DFT results

Task: estimate the DFT (r2SCAN) result for Heusler Co2FeGe in #225.
Answer: largest site-resolved magnetic moment 3.12 μ_B, magnetic polarization J 1.51 T, Fermi-level spin polarization magnitude 100 % and min(E_non-FM) − EFM 179 meV per magnetic atom
In experiments on it, the net moment is 1.44 μB/atom.

Q: What does DFT (r2SCAN) give for Y3Co2Ge3 in Cmcm?
A: The largest site-resolved magnetic moment is 1.32 μ_B, the magnetic polarization J is 0.00 T, the Fermi-level spin polarization magnitude is 0.00 % and the min(E_non-FM) − EFM is -5 meV per magnetic atom.

Q: What does DFT (r2SCAN) give for tetragonal iron distannide in #140?
A: The largest site-resolved magnetic moment is 2.50 μ_B, the magnetic polarization J is 0.00 T, the Fermi-level spin polarization magnitude is 0.00 % and the min(E_non-FM) − EFM is -63 meV per magnetic atom.
When it is measured, the ordered moment is 1.64 μB (C16 (CuAl2 type), for Fe, 5 K).

Task: estimate the DFT (r2SCAN) result for Fe14GaGe in Cmmm.
Answer: largest site-resolved magnetic moment 2.85 μ_B, magnetic polarization J 2.21 T, Fermi-level spin polarization magnitude 32 % and min(E_non-FM) − EFM 49 meV per magnetic atom